Simulation summary

At the r2SCAN meta-GGA level, cubic Cu₄YZn (#216) shows an Y 4d projected DOS at the Fermi level (states/eV per Y atom) of 0.66, a Cu 3d projected DOS at the Fermi level (states/eV per Cu atom) of 0.11 and a Zn 3d projected DOS at the Fermi level (states/eV per Zn atom) of 0.004. According to r2SCAN meta-GGA, rhombohedral HfS₈Sc₃Tl₃ (#166) has a Tl-site Vzz of -10.0 ×10²¹ V/m², a Tl quadrupolar asymmetry parameter ηQ of 0.02, a Sc-site Vzz of -0.48 ×10²¹ V/m², a Sc quadrupolar asymmetry parameter ηQ of 0.66, a Sc quadrupolar coupling constant CQ (absolute value) of 2.58 MHz and a highest zero-field quadrupole resonance frequency of the Sc nuclei of 0.527 MHz. According to r2SCAN+rVV10, monoclinic C₈H₆CrO₃ (#14) has a calculated lowest direct bandgap of 3.64 eV. According to r2SCAN meta-GGA, tetragonal AgSc₂Sn₄ (#139) (remark: metallic, and in good metals electrons carry most of the heat) has a B/G of 2.35, a P-wave velocity VP of 4.03 km/s, a shear wave velocity of 2.10 km/s, a vm of 2.35 km/s, a Debye temperature θD of 243 K and a κL,min of 0.55 W m-1 K-1. At the r2SCAN meta-GGA level, FeNi3 (Pmmn) shows a Fe-site Vzz of -1.42 ×10²¹ V/m² and a Fe quadrupolar asymmetry parameter ηQ of 0.32. At the r2SCAN meta-GGA level, Sr5ZnGa2 (I4/mcm) shows a local magnetic moment on Zn of 0.33 Bohr magnetons. According to r2SCAN+rVV10, orthorhombic AcCsSe₃Zn (#63) has a Cs-site Vzz of -2.12 ×10²¹ V/m², a Cs quadrupolar asymmetry parameter ηQ of 0.45, a Cs quadrupolar coupling constant CQ (absolute value) of 0.176 MHz, a highest zero-field quadrupole resonance frequency of the Cs nuclei of 0.037 MHz, a Zn-site Vzz of -5.47 ×10²¹ V/m² and a Zn quadrupolar asymmetry parameter ηQ of 0.13. According to r2SCAN meta-GGA, Ba2Pd4InAs3 (P-4m2) has a ħω_p of 3.76 eV, a vF,rms of 4.39 ×10⁵ m/s, a λ × ρ0 of 16.4 ×10⁻¹⁶ Ω m², a lowest plasma frequency ωp of 2.28 eV, a Drude plasma energy (maximum over directions) of 4.32 eV and a ρ × λ (best axis) of 12.7 ×10⁻¹⁶ Ω m². According to r2SCAN+rVV10, 3R-Ta2CS2 (R-3m) has an imaginary part of the dielectric constant due to interband transitions at 3 eV of 10 and an imaginary part of the dielectric constant due to interband transitions at 5 eV of 13. According to r2SCAN meta-GGA, monoclinic DyLi₃S₆Tb₂ (#12) has an atomic volume of 20.5 Å³ per atom. At the r2SCAN meta-GGA level, MgCo6Zn6 (Immm) shows a Co 3d projected DOS at the Fermi level (states/eV per Co atom) of 0.56 and a Zn 3d projected DOS at the Fermi level (states/eV per Zn atom) of 0.006. In the lab, C10H9ClO3 (P-1) shows a volume of 10.16 Å³/atom (173 K, diffraction). According to r2SCAN+rVV10, triclinic C₁₀H₉ClO₃ (#2) has an atomic volume of 9.6 Å³ per atom. At the r2SCAN meta-GGA level, monoclinic AgGaZn (#12) shows a ρλ product along the least favorable axis of 11.6 ×10⁻¹⁶ Ω m². According to r2SCAN meta-GGA, monoclinic As₄Ni₅ (#12) has a real part of the dielectric function at 633 nm of -7.2 and an ε2 at 633 nm of 17. According to r2SCAN meta-GGA, trigonal CsF₆KPb (#149) has an average partial charge on cesium by Bader partitioning of 0.95 e, an average partial charge on potassium by Bader partitioning of 0.91 e, an average partial charge on lead by Bader partitioning of 2.49 e and an average partial charge on fluorine by Bader partitioning of -0.72 e. At the r2SCAN meta-GGA level, rhombohedral O₆PdPuSr₂ (#148) shows a magnetization of 0.34 T.